Computed values

With PBE+D3(BJ), we obtain for Ga substituting for Si (site 1 of 2) in GeSi5N8 (I-4) (1 in 10) (remark: doubtful: it includes the strain energy of another functional's geometry) a substitution energy E_sub of 2.7 eV.
With PBEsol, we obtain for Sb at the P position (Sb_P) (site 2 of 2) in Mn₂P (dimanganese phosphide) (P6̄2m) (substitution level 1/9) an electronic DOS in a window of about ±0.4 eV centered on the Fermi energy of 0.933 states/eV per atom, a spin polarization P close to the Fermi level of 20.40 %, a total magnetic moment per cell of 28.72 μ_B and a maximum local spin moment of 2.776 μ_B.
Calculations on I-Cu2WS4 (I-42m) with PBE+D3(BJ) yield an a-axis lattice constant of 5.395 angstrom, a lattice constant c of 9.812 angstrom, a density ρ of 5.108 g/cm3, a mean distance to the closest neighbouring atom of 2.260 angstrom and an average interlayer spacing of 4.906 angstrom. In the lab, Cu2WS4 (I-42m) shows a = 5.444, c = 10.069 Å (powder XRD).
Calculations on Pd at the Rh position (Pd_Rh) in Zr₂Rh (I4/mcm) (substitution level 1/8) with r²SCAN yield an a-axis lattice constant of 6.519 angstrom, a lattice constant c of 5.602 angstrom, a ⟨d⟩ from the doped site to its 10 NNs of 2.827 angstrom and a volume change per atom of -0.117 %.